DFT results

With DFT (LDA), we obtain for ordered Mg₀.₇₅Hg₀.₂₅S (P4̄3m) (-1.5% uniaxial strain along [001]) a volume of 22.4 Å³ per atom. Calculations on ZrTaIr6 (P4/mmm) with PET-MAD-S 1.6 (machine-learned potential) yield a shear modulus (Hill average) of 183.2 GPa, a Young's modulus (Hill average) of 442.3 GPa, an elastic constant C11 of 511.0 GPa, an elastic constant C12 of 83.81 GPa, an elastic constant C13 of 157.5 GPa and an elastic constant C33 of 445.8 GPa. With DFT-PBEsol, we obtain for α-ZnP₂ (+1.5% shear strain between [001] and [100]) a lowest optical phonon at the zone centre (negative if imaginary) of 57.51 cm⁻¹, a mean electronic relative permittivity of 10.32 and a long-wavelength refractive index (mean over directions) of 3.212. In the lab, unstrained ZnP2 (P41212) shows a refractive index of 3.28 (single crystal, at 632.8 nm, in the basal plane, 293 K). With DFT-PBEsol, we obtain for YSc₂In₃Se₆ (C2/m) a lowest optical phonon at the zone centre (negative if imaginary) of 36.67 cm⁻¹. Calculations on BaLi₂Te₂ (I4/mmm) with TM yield a hole mass (harmonic mean over directions) of 0.511 m_e. Calculations on CsAgI2 (P4/nmm) with hybrid DFT (HSE06) yield a formation energy of -1.11 eV per atom. With SOGGA11-X, we obtain for As₂SSe₂ (C2/m) a calculated band gap of 2.68 eV. As measured, As2SSe2 (amorphous) has an optical gap of 1.94 eV. Calculations on Be₄SO₃ (Amm2) (-1% biaxial strain in the (001) plane) with DFT (r2SCAN) yield a lowest optical phonon at the zone centre (negative if imaginary) of 142.8 cm⁻¹, a mean electronic relative permittivity of 3.671 and a long-wavelength refractive index (mean over directions) of 1.916.